KLa2TaO6 [P2_1/c]
functional: HSE06@PBE
calculated smallest direct gap: 5.953 eV

trigonal tellurium [P3_121], at p = 6 GPa
functional: PBE+D3(BJ)
remark: without LO-TO splitting
top zone-centre optical mode: 132 cm-1
measured: Te (crystalline tellurium (helical chains), P3121) at ambient pressure: highest zone-centre phonon = 144 cm⁻¹ (Raman spectroscopy)

Si8CGe7 [Amm2], +2% uniaxial strain along [100]
functional: GFN1-xTB (tight binding)
remark: doubtful: the gap is so narrow that the bands may be crossed or inverted
calculated smallest direct gap: 0.094 eV

SnSi [Pmma], -2% biaxial strain in the (010) plane
functional: MACE-MPA-0 (machine-learned potential)
cell volume per atom: 26.6 Å³ per atom

Fe5Si3 [P6_3/mcm], under biaxial strain of +2% in the (0001) plane
functional: PW91
net spin moment: 0.96 μB/atom
measured: unstrained Fe5Si3 (D8_8 (Mn5Si3 type), P63/mcm): saturation moment per atom = 0.606 μB (0 K)

niccolite (nickel monoarsenide), at p = 10 GPa
functional: r2SCAN+rVV10
density of states within about 0.2 eV of the Fermi energy: 0.418 states/eV per atom
average Fermi velocity: 6.877 10⁵ m/s

Pb3SnHf2O9 [P4/mmm]
functional: PW91
remark: doubtful
electron effective mass m*: 0.29 mₑ

CsCu2Br3 [Cmcm], under biaxial strain of -3.6% in the (001) plane
functional: r2SCAN meta-GGA
remark: doubtful: it relaxed to a cell whose proportions differ from the given one's by over 8%
cell volume per atom: 29.5 Å³ per atom
measured: unstrained CsCu2Br3 (Cmcm): volume = 29.52 Å³/atom (diffraction)

TiAu [Pm-3m], fixed TiZn cell
functional: GGA-PBE
density of states within about 0.2 eV of the Fermi energy: 1.297 states/eV per atom
average Fermi velocity: 2.873 10⁵ m/s
DOS spin polarization near EF: 24.98 %
elastic tensor component C12: 221.4 GPa
elastic tensor component C44: 84.30 GPa
largest on-site spin moment: 0.582 μ_B
measured: unstrained TiAu (orthorhombic Pmma): ordered moment = 0.15 μB (for Ti, neutron diffraction)

InGaAsSb [R3m], under biaxial strain of -1.5% in the (0001) plane
functional: PBE+D3(BJ)
cell volume per atom: 28.6 Å³ per atom

bismuth orthotantalate [Cmmm]
functional: GW (G₀W₀@PBE)
calculated band-gap energy: 2.65 eV
measured: BiTaO4 (phase not stated): band gap = 2.6 eV

LaNiHgSi [Cmmm]
functional: GGA-PBE
ΔEf: -0.51 eV per atom

GaSn11 [Cm], (001) in-plane biaxial strain of -2.4%, no out-of-plane cell relaxation
functional: GGA-PBEsol
remark: doubtful
strain energy: 12.32 meV/atom

fcc gold
functional: optB88-vdW
density of states within about 0.2 eV of the Fermi energy: 0.285 states/eV per atom
average Fermi velocity: 13.71 10⁵ m/s
Hill-averaged shear modulus GH: 23.86 GPa
polycrystalline Young's modulus (Hill): 67.89 GPa
elastic tensor component C11: 161.9 GPa
elastic tensor component C12: 139.4 GPa
measured: shear modulus = 28.2 GPa (polycrystal), Young's modulus = 79 GPa (fcc, 293 K, annealed), C11 = 192.3 GPa (fcc, 298 K), C12 = 163.1 GPa (single crystal, 300 K, adiabatic)

SrBaZr2O6 [Pmm2]
functional: PW91
electron effective mass m*: 0.57 mₑ

Ga2AlSbAs2 [Imm2]
functional: PET-OMat-S (machine-learned potential)
bulk modulus K: 55 GPa